Calculated properties

We ran Stillinger-Weber (force field) on Zn3S2Se [P3m1] ((0001) biaxial strain, ε = -1%) and found that its V/N is 20.6 Å³/atom.
We ran WC on zinc-blende hafnium(IV) carbide (remark: doubtful: it includes the strain energy of another functional's geometry) and found that its energy relative to the rock-salt phase is 712.8 meV atom⁻¹.
When Cd4HgS5 [R3m] is calculated with GGA-PBEsol, the CBM effective mass is 0.07 mₑ.
When Fe2GaSb [P21] is calculated with GGA-PBE, the a-axis lattice constant is 4.862 Å, the b-axis lattice constant is 4.927 Å, the lattice parameter c is 4.893 Å, the crystallographic density Dx is 8.591 g/cm3, the avg. NN distance rNN is 2.497 Å and the interaxial angle β in the conventional cell is 90.50 degrees.
We ran GGA-PBEsol on AuAlTi2O6 [Pmm2] and found that its formation energy per atom is -2.28 eV atom⁻¹.
When YAl3InN5 [Imm2] is calculated with MACE-MPA-0 (machine-learned potential), the V/N is 10.8 Å³/atom.
We ran vdW-DF-cx on K5CuSb2 [R-3m] ((0001) biaxial strain, ε = -2.4%) and found that its computed band gap Eg is 1.12 eV.
We ran GGA-PBE on SrNi9P5 [P63/mmc] and found that its a-axis lattice constant is 6.500 Å and its lattice parameter c is 10.78 Å.
When a 2D slab of chromium ditelluride (uniaxial Δa/a0 = +0.8%, with a the shortest lattice vector) is calculated with r2SCAN meta-GGA, the magnetic moment per atom is 0.84 μ_B/atom.
When NiCdTi2O6 [R3] is calculated with GGA-PBEsol, the maximum atom-resolved spin moment is 1.514 μB.
We ran r2SCAN meta-GGA on MgFeCr4O8 [Imm2] and found that its maximum atom-resolved spin moment is 3.580 μB.
We ran GGA-PBEsol on Cd2Zn2S3Se [P3m1] and found that its formation energy per atom is -0.66 eV atom⁻¹.
We ran PET-MAD-S 1.6 (machine-learned potential) on Hf3Ti4N7 [R-3m] (biaxially strained by +1.6% in the (0001) plane, cell otherwise fixed) and found that its strain energy per atom is 9.005 meV atom⁻¹ and its average in-plane stress (tensile positive) is 8.412 GPa.
When FePtNi3 [I4mm] (-2% biaxial strain in the (001) plane) is calculated with GGA-PBE, the magnetic moment per atom is 0.96 μ_B/atom.
When CdCu5O6 [P3m1] is calculated with MACE-MPA-0 (machine-learned potential), the V/N is 12.4 Å³/atom.
We ran PBEsol0 on NbMnCoAl [F-43m] (-1.5% biaxial strain in the (001) plane) (remark: doubtful: it includes the strain energy of another functional's geometry) and found that its strain energy per atom is 0.695 meV atom⁻¹.
We ran PW91 on wurtzite SiGe ((10-10) biaxial strain, ε = +2.4%) (remark: without LO-TO splitting) and found that its highest phonon wavenumber at q = 0 (without LO–TO splitting) is 387 cm⁻¹. In experiments on Si0.5Ge0.5 (diamond-type random alloy, Fd-3m), the highest zone-centre phonon is 490 cm⁻¹ (film, 300 K, Raman scattering).
When InAl2As3 [P3m1] (+2.4% uniaxial strain along [0001]) is calculated with r2SCAN meta-GGA (remark: without LO-TO splitting), the highest phonon wavenumber at q = 0 (without LO–TO splitting) is 361 cm⁻¹.
We ran GGA-PBE on Pb3HfNb2O9 [Cmmm] (+1.2% biaxial strain in the (001) plane) and found that its computed band gap Eg is 0.00 eV.
We ran SevenNet-l3i5 (machine-learned potential) on Ca6MgTl [R-3m] ((0001) biaxial strain, ε = -1.5%) and found that its strain energy per atom is 1.985 meV atom⁻¹ and its average in-plane stress (tensile positive) is -0.609 GPa.
We ran GGA-PBE on MgCd2Zn2O5 [R3m] and found that its formation energy per atom is -1.46 eV atom⁻¹.
When Zr4AgCu [C2/m] (ε_[010] = +1.5%, uniaxial) is calculated with r2SCAN meta-GGA, the V/N is 20.4 Å³/atom.
We ran GGA-PBEsol on NaV2O5 [Pmmn] and found that its V/N is 12.3 Å³/atom. In experiments on it, the volume is 12.25 Å³/atom (295 K, diffraction).
When HfO2 [P42/nmc] is calculated with GGA-PBE (remark: without LO-TO splitting), the highest phonon wavenumber at q = 0 (without LO–TO splitting) is 659 cm⁻¹. When HfO2 (P21/c) is measured, the highest zone-centre phonon is 773 cm⁻¹ (Raman scattering).